1. GdGa3O6 (Cm, no. 8), +3.6% isotropic strain within the (001) plane: PBE largest atomic spin magnetic moment 6.765 Bohr magnetons, strain energy per atom 22.69 meV/atom, average in-plane stress (σxx + σyy)/2 (tensile > 0) 7.817 GPa
2. EuReC4 (Pbam, no. 55): PBE+U largest atomic spin magnetic moment 6.730 Bohr magnetons
3. Bi2RuAlO6 (Fm-3m), at 8 GPa: PBE (remark: doubtful) largest atomic spin magnetic moment 0.028 Bohr magnetons
4. NaCrV2O6 (Cmm2, no. 35): PBE+U largest atomic spin magnetic moment 3.060 Bohr magnetons
5. Co3Ag2B2 (Pbam, no. 55): PBE largest atomic spin magnetic moment 0.000 Bohr magnetons
6. Mn3Fe4CdO12 (C2/m): r2SCAN largest atomic spin magnetic moment 3.960 Bohr magnetons
7. NiMnV2O7 (C2, no. 5): r2SCAN largest atomic spin magnetic moment 4.261 Bohr magnetons
8. CdV2As2O10 (Fdd2, no. 43): PBE+U largest atomic spin magnetic moment 1.070 Bohr magnetons
9. MoO2 (Fm-3m, no. 225): WC largest atomic spin magnetic moment 1.514 Bohr magnetons
10. ZrMn6Sn6 (P6/mmm, no. 191): PBE largest atomic spin magnetic moment 2.340 Bohr magnetons; vs measured: ordered moment = 2.11 μB (for Mn, at 2 K, by neutron diffraction)
11. Ni2VCr3O8 (Cm, no. 8): r2SCAN largest atomic spin magnetic moment 2.840 Bohr magnetons
12. MnAl2O4 spinel: PBEsol largest atomic spin magnetic moment 3.861 Bohr magnetons; vs measured: ordered moment = 3.7 μB (spinel, for Mn, neutron diffraction)
13. MnPd3O4 (Pm-3n, no. 223): PBE+U largest atomic spin magnetic moment 4.650 Bohr magnetons
14. MnCr2O4 (F-43m, no. 216), -2% isotropic strain within the (001) plane: PBEsol largest atomic spin magnetic moment 3.776 Bohr magnetons, strain energy per atom 5.873 meV/atom, average in-plane stress (σxx + σyy)/2 (tensile > 0) -4.545 GPa
15. LiFeHf2O6 (R3, no. 146): PBE+U largest atomic spin magnetic moment 4.296 Bohr magnetons
16. CsFe2P6O18 (Cm, no. 8): PBE+U largest atomic spin magnetic moment 4.130 Bohr magnetons
17. CrPCl, sheet, +1% uniaxial strain in its plane, at right angles to a shortest lattice vector: PBEsol largest atomic spin magnetic moment 2.143 Bohr magnetons, strain energy per atom 0.566 meV/atom, uniaxial membrane stress (negative in compression) 0.511 N/m
18. Mn3PF12 (Im-3m): r2SCAN largest atomic spin magnetic moment 4.380 Bohr magnetons
19. Ni2AlO4 (I4_1/amd, no. 141): HSEsol (remark: not the ground state) largest atomic spin magnetic moment 1.454 Bohr magnetons
20. NiClI (R3m, no. 160): r2SCAN largest atomic spin magnetic moment 1.490 Bohr magnetons
21. Ba2LaRuO6 (R-3, no. 148), 5 GPa: PBE largest atomic spin magnetic moment 1.981 Bohr magnetons; vs measured: Ba2LaRuO6 (P-1) at ambient pressure: ordered moment = 1.96 μB (powder, for Ru, neutron diffraction)
22. gamma-Ni2SiO4: PBEsol largest atomic spin magnetic moment 1.552 Bohr magnetons; vs measured: Ni2SiO4 (Pnma): ordered moment = 2.03 μB (for Ni, 2 K, neutron powder diffraction)
23. Mn2Ir2O7 (Fd-3m, no. 227): r2SCAN largest atomic spin magnetic moment 4.370 Bohr magnetons
24. RhCu (P-6m2, no. 187), -1% isotropic strain within the (0001) plane: revPBE (remark: doubtful) largest atomic spin magnetic moment 0.209 Bohr magnetons